{"formula": "AlTiSbO6", "sg": "P42nm", "xc": "r²SCAN+U", "cell volume per atom [Å^3/atom]": 10.3}
{"formula": "Ag2Ni3O9Te2", "sg": "P1", "xc": "r²SCAN+U", "cell volume per atom [Å^3/atom]": 12.5}
{"formula": "AgDySe2", "sg": "I4_1md", "xc": "r²SCAN+rVV10", "cell volume per atom [Å^3/atom]": 24.1}
{"formula": "CuSb3Zr2", "sg": "P2_1/m", "xc": "r²SCAN", "cell volume per atom [Å^3/atom]": 22.6, "expt.": "CuSb3Zr2 (P-4m2): volume 22.51 Å³/atom (diffraction)"}
{"formula": "Ag", "sg": "I-43d", "xc": "r²SCAN", "cell volume per atom [Å^3/atom]": 17.5, "expt.": "Ag (Fm-3m): volume 16.87 Å³/atom (diffraction)"}
{"formula": "B2 CoFe", "xc": "r²SCAN", "cell volume per atom [Å^3/atom]": 11.4, "expt.": "volume 11.66 Å³/atom (diffraction)"}
{"formula": "Al3GeRbSb2", "sg": "Ama2", "xc": "HSE06", "cell volume per atom [Å^3/atom]": 29.9}
{"formula": "Na3P", "sg": "Fm-3m", "xc": "r²SCAN", "cell volume per atom [Å^3/atom]": 20.8, "expt.": "Na3P (P63/mmc): volume 23.32 Å³/atom (165 K, diffraction)"}